Ga9Al7O24 (space group Pm)
functional: hybrid DFT (HSE06)
calculated band gap with SOC: 5.00 eV

Al3AsCa12Ga8N36Si12 (space group P1, no. 1)
functional: hybrid DFT (HSE06)
calculated band gap with SOC: 3.63 eV

Sr4Ga2HfWO12 (space group P4/m)
functional: hybrid DFT (HSE06)
calculated band gap with SOC: 3.92 eV

K16PdS40Ti15 (space group P1, no. 1)
functional: r2SCANh
calculated band gap with SOC: 1.91 eV
ρ: 2.55 g/cm3
signed distance to the hull of all other phases (positive above): 40 meV/atom

Bi16NiO56PtTi14 (space group C2, no. 5)
functional: hybrid DFT (HSE06)
calculated band gap with SOC: 1.75 eV

Ag16Hg8PdGe8S31 (space group P1)
functional: r2SCANh
calculated band gap with SOC: 1.81 eV
ρ: 5.68 g/cm3
signed distance to the hull of all other phases (positive above): 22 meV/atom

HfN32OsSr24W6 (space group P1, no. 1)
functional: r2SCANh
calculated band gap with SOC: 1.21 eV
ρ: 5.54 g/cm3
signed distance to the hull of all other phases (positive above): 52 meV/atom

K3AgMg4(AsO4)2(PO4)2·4H2O (space group P1, no. 1)
functional: hybrid DFT (HSE06)
calculated band gap with SOC: 4.75 eV

InLiMg14S16 (space group I4/mmm, no. 139)
functional: hybrid DFT (HSE06)
calculated band gap with SOC: 3.00 eV
ρ: 2.86 g/cm3
signed distance to the hull of all other phases (positive above): 16 meV/atom

Cd15PdTe15 (space group Pc, no. 7)
functional: hybrid DFT (HSE06)
calculated band gap with SOC: 0.89 eV

Mg6Pd5HfBr36 (space group P321)
functional: hybrid DFT (HSE06)
calculated band gap with SOC: 1.89 eV

Al2BBe3Cu3Hg3Te12 (space group I-4, no. 82)
functional: hybrid DFT (HSE06)
calculated band gap with SOC: 1.03 eV

Au8CuIn7Se16 (space group P2, no. 3)
functional: DFT (r2SCAN)
calculated band gap with SOC: 0.26 eV

Cs24Sn7P2Te23 (space group P1)
functional: HSEsol
calculated band gap with SOC: 1.06 eV
ρ: 4.60 g/cm3
signed distance to the hull of all other phases (positive above): 35 meV/atom

Ag2Ba8SnTe5 (space group I4/mmm, no. 139)
functional: hybrid DFT (HSE06)
calculated band gap with SOC: 0.09 eV

Ag16Ge8Mg7PbSe32 (space group P-4, no. 81)
functional: HSEsol
calculated band gap with SOC: 1.10 eV
ρ: 5.31 g/cm3
signed distance to the hull of all other phases (positive above): 18 meV/atom

Al6As2MgNiO32V6 (space group R3, no. 146)
functional: hybrid DFT (HSE06)
calculated band gap with SOC: 2.13 eV

Ag3Al4LiMg4O16Zn4 (space group C2/m, no. 12)
functional: hybrid DFT (HSE06)
calculated band gap with SOC: 3.08 eV

Li2Cd29Sn2Te32 (space group P-4m2)
functional: hybrid DFT (HSE06)
calculated band gap with SOC: 1.01 eV

Mg3Be8SnTe12 (space group P1)
functional: HSEsol
calculated band gap with SOC: 1.24 eV
ρ: 4.88 g/cm3
signed distance to the hull of all other phases (positive above): 88 meV/atom

In16PbS16Se7 (space group Cmm2, no. 35)
functional: HSEsol
calculated band gap with SOC: 1.81 eV
signed distance to the hull of all other phases (positive above): 79 meV/atom

Ba24AuIn16P31 (space group P1)
functional: HSEsol
calculated band gap with SOC: 1.13 eV
ρ: 4.94 g/cm3
signed distance to the hull of all other phases (positive above): 17 meV/atom

O30PdZn28 (space group P31m, no. 157)
functional: DFT (r2SCAN)
calculated band gap with SOC: 0.67 eV

AsGa16In8N23 (space group Pm, no. 6)
functional: hybrid DFT (HSE06)
calculated band gap with SOC: 1.70 eV
ρ: 6.50 g/cm3
signed distance to the hull of all other phases (positive above): 93 meV/atom

Mg26SiTe27 (space group R3m, no. 160)
functional: hybrid DFT (HSE06)
calculated band gap with SOC: 2.37 eV

B3Ba5KO9Te (space group I4/mcm, no. 140)
functional: hybrid DFT (HSE06)
calculated band gap with SOC: 2.22 eV
signed distance to the hull of all other phases (positive above): 34 meV/atom

AuGa4Na3O24Si8 (space group P2, no. 3)
functional: hybrid DFT (HSE06)
calculated band gap with SOC: 3.65 eV

Sr7Sn23Sb2O32 (space group P1)
functional: hybrid DFT (HSE06)
calculated band gap with SOC: 1.33 eV
ρ: 5.63 g/cm3
signed distance to the hull of all other phases (positive above): 123 meV/atom

Li4NbO12Ta3 (space group R3, no. 146)
functional: hybrid DFT (HSE06)
calculated band gap with SOC: 5.13 eV
expt.: LiNb0.25Ta0.75O3 (alloy, R3c): band gap 4.18 eV (diffuse reflectance)

Ge7PbS32Si8 (space group P-4, no. 81)
functional: r2SCANh
calculated band gap with SOC: 2.52 eV
ρ: 2.89 g/cm3
signed distance to the hull of all other phases (positive above): 41 meV/atom

Pb2Lu17Ta5O42 (space group P1)
functional: HSEsol
calculated band gap with SOC: 3.00 eV
ρ: 9.92 g/cm3
signed distance to the hull of all other phases (positive above): 25 meV/atom

Mg63Zn8GeN48 (space group Cm)
functional: hybrid DFT (HSE06)
calculated band gap with SOC: 1.40 eV